Calculated properties

formula & space group & case & method & result & observed \\
\hline
rutile germania & P42/mnm & - & derived from HSE06 and from r²SCAN's bands fitted to HSE06's (with spin-orbit coupling) & calculated band gap with SOC 3.74 eV & band gap 4.68 eV (rutile, 10 K, optical absorption) \\
Tl2In4Ga4Te19 & P-4 & temperature: 600, carriers: electrons, doping: 19 & r²SCAN's bands with HSE06's correction to the gap (with spin-orbit coupling) & calculated band gap with SOC 1.43 eV & - \\
BaO24Sr7Ti8 & Pm-3m & - & r²SCANh & calculated band gap with SOC 3.08 eV; density ρ 5.28 g/cc; energy above the convex hull of competing phases 3 meV per atom & - \\
spinel cadmium gallate & Fd-3m & temperature: 300, bands: hse06, carriers: electrons, doping: 19 & derived from HSE06 and from r²SCAN's bands fitted to HSE06's (with spin-orbit coupling) & calculated band gap with SOC 3.40 eV & band gap 3.5 eV (powder, diffuse reflectance) \\
Ga7P8Sc & F-43m & - & r²SCANh & calculated band gap with SOC 2.17 eV; density ρ 3.87 g/cc; energy above the convex hull of competing phases 121 meV per atom & - \\
GeO4Sn & P2/c & temperature: 300, bands: hse06, carriers: electrons, doping: 19 & derived from HSE06 and from r²SCAN's bands fitted to HSE06's (with spin-orbit coupling) & calculated band gap with SOC 3.53 eV & - \\
Cl6Fe4O10PbSr6 & P4/mmm & - & r²SCAN+U & calculated band gap with SOC 1.76 eV & - \\
BiGaGe3Hf4O20Sr3 & C2 & - & HSE06 & calculated band gap with SOC 4.55 eV & - \\
Y8CoAl7W8O48 & P1 & - & HSE06 & calculated band gap with SOC 4.05 eV & - \\
As5Br4Ga5H5I & Cm & gap: HSE06, wavelength: 589, thickness: 500 & HSE06 (with r²SCAN's spin-orbit coupling added) & calculated band gap with SOC 1.48 eV; calculated difference between the minimum direct and fundamental band gaps including spin–orbit coupling 0.00 eV & - \\
B24Ge7Sn & Cm & - & HSE06 & calculated band gap with SOC 1.61 eV & - \\
BiRhSe & P213 & temperature: 600, carriers: electrons, doping: 19 & r2SCAN & calculated band gap with SOC 0.34 eV & - \\